Compound  Space group  Method  Result  observed
BaCaSb  Pnma  r²SCAN+rVV10  ΔH_f -1.08 eV/atom  -
Ge1 Li5 N3  C2221  r²SCAN+rVV10  D_calc 3.05 g/cm^3; signed distance to the hull of all other phases (positive above) 22 meV per atom; cohesive energy of the solid 3.58 eV/atom  Ge1 Li5 N3 (cubic, Ia-3): density = 2.98 g/cm³ (X-ray)
cesium hexabromotungstate(IV) (Cs2WBr6)  P4/mmm  r²SCAN+rVV10  ΔH_f -1.16 eV/atom  Cs2WBr6 (Fm-3m): formation enthalpy = -1132 kJ/mol (single crystal, 298 K)
Ag2 As1 Ir1 O6  C2/m  DFT (r2SCAN)  calculated band gap 0.43 eV  -
C1 Cs1 N2 Rb1  P-3m1  DFT (r2SCAN)  D_calc 3.09 g/cm^3; signed distance to the hull of all other phases (positive above) 73 meV per atom; cohesive energy of the solid 4.22 eV/atom  -
Mo1 O4 P1  Cmcm  DFT (r2SCAN)  D_calc 4.57 g/cm^3; signed distance to the hull of all other phases (positive above) 19 meV per atom; cohesive energy of the solid 5.53 eV/atom  -
Co2 La2 O3 Se2  I4/mmm  DFT (r2SCAN)  D_calc 6.56 g/cm^3  -
Ag2 As1 Rb1  I41/amd  DFT (r2SCAN)  atomic volume 33.0 Å³/atom  -
As2 Ba1 Fe1  P21/m  DFT (r2SCAN)  maximum magnetic moment on an individual atom 2.96 Bohr magnetons; saturation magnetization 0.00 T; Fermi-level spin polarization magnitude 0.0 %; min(E_non-FM) − E_FM -310 meV per magnetic atom  -
Mn1 O4 Sb1  P-1  r²SCAN+rVV10  D_calc 6.14 g/cm^3; signed distance to the hull of all other phases (positive above) 20 meV per atom; cohesive energy of the solid 4.77 eV/atom  -
lithium gallate (LiGaO2)  I-42d  DFT (r2SCAN)  atomic volume 10.7 Å³/atom  LiGaO2 (Pna21): volume = 10.75 Å³/atom (diffraction)
Rh4 Si7 Zr4  I4/mmm  PBEsol, at 300 K with vibrations  PBEsol volume at 300 K including vibrational effects 15.34 Å³/atom  -
Ba8 Ni1  I-4m2  DFT (r2SCAN)  D_calc 3.57 g/cm^3; cohesive energy of the solid 2.31 eV/atom; DOS(E_F) 0.63 per eV per atom  -
Bi7 Cr3 Cs3 Sb2  P1  DFT (r2SCAN)  D_calc 6.54 g/cm^3; signed distance to the hull of all other phases (positive above) 77 meV per atom; cohesive energy of the solid 2.42 eV/atom; DOS(E_F) 0.52 per eV per atom  -
Ba1 F5 La1  C2/c  hybrid DFT (HSE06)  calculated band gap 9.31 eV  -
F2 Tl1  P21/c  r²SCAN+rVV10  elastic shear modulus 14 GPa; Young modulus 37 GPa  -
B1 Ir2 Li1  P63/mmc  DFT (r2SCAN)  total magnetic moment per atom 0.00 μB/atom  -
Ba6 Ni5 O15  R32  DFT (r2SCAN)  atomic volume 13.9 Å³/atom  -
Ag1 Cl5 Hg1 Mn1  Cc  a test of r²SCAN+rVV10's magnetic order (no splitting calculated)  HSE06-calculated average altermagnetic (AM) splitting of opposite-spin bands 0.000 eV  -
Ca2 I6 Mn1  R-3  r²SCAN+rVV10  D_calc 4.36 g/cm^3; signed distance to the hull of all other phases (positive above) 12 meV per atom; cohesive energy of the solid 3.34 eV/atom  -
Mn2FePd6Zn  I-4m2  DFT (r2SCAN)  ΔH_f -0.36 eV/atom  -
semi-Heusler copper manganese antimonide  -  DFT (r2SCAN)  D_calc 7.08 g/cm^3; signed distance to the hull of all other phases (positive above) 28 meV per atom; cohesive energy of the solid 3.35 eV/atom; DOS(E_F) 0.07 per eV per atom  -
Co1 K2 O4 Ti1  C2/m  r²SCAN+U  calculated lowest direct bandgap 2.10 eV  -
zirconium titanate (ZrTiO4)  I41/a  DFT (r2SCAN)  atomic volume 10.8 Å³/atom  -